Computed values

| compound | symmetry | case | method | remark | result | measured |
|---|---|---|---|---|---|---|
| ordered AlAs0.5Sb0.5 | Pmn21, no. 31 | in the Ga2AsSb lattice | HSE06 | - | computed band gap 1.42 eV | - |
| carbon dioxide | C2/c, no. 15 | - | r2SCAN+D3(BJ) | doubtful | lattice constant a 6.100 Å; lattice constant c 5.027 Å | - |
| ordered Mg0.75Cd0.25Te | P-43m, no. 215 | -1% [111] uniaxial strain | SCAN | - | computed smallest direct gap 2.247 eV | Mg0.75Cd0.25Te (alloy, F-43m): band gap = 2.8 eV (film) |
| In4Sb3Bi | P-43m, no. 215 | ε_biax = +4.5% in the (001) plane | MACE-MPA-0 (machine-learned potential) | - | volume 37.8 Å³ per atom | - |
| Cs2SrZnBr6 | Fm-3m, no. 225 | - | AM05+U | - | computed smallest direct gap 3.088 eV | - |
| BeZnS2 | P-4m2, no. 115 | - | PET-OMat-S (machine-learned potential) | - | formation energy -0.92 eV per atom | - |
| CaCdCu | P4/nmm, no. 129 | - | PBEsol | - | lowest optical phonon at the zone centre (negative if imaginary) 87.74 cm⁻¹; resistivity from phonons at 300 K (in the basal plane) 7.992 μΩ cm; resistivity from phonons at 300 K (along c) 20.11 μΩ cm; electron-phonon coupling constant λ 0.267; electrons' mean free path at 300 K 12.76 nm | - |
| Al5N4 | R-3m, no. 166 | - | r2SCAN+D3(BJ) | without LO-TO splitting | highest zone-center phonon 846 cm⁻¹ | - |
| BaLaCu2Zn2 | P-3m1, no. 164 | - | r2SCAN | - | resistivity from phonons at 300 K (in the basal plane) 25.52 μΩ cm; resistivity from phonons at 300 K (along c) 69.15 μΩ cm; electron-phonon coupling constant λ 0.526; electrons' mean free path at 300 K 5.029 nm | - |
| Mg3ZnSn2O8 | P-3m1, no. 164 | - | HSE06 | - | computed smallest direct gap 3.381 eV | - |
| SrCaSc4O8 | F-43m | +0.75% biaxial strain in the (110) plane | PBEsol | - | lowest optical phonon at the zone centre (negative if imaginary) 151.8 cm⁻¹ | - |
| Mg2CdHgZn2Te6 | P2, no. 3 | - | PBEsol | - | electron effective mass 0.06 electron masses | - |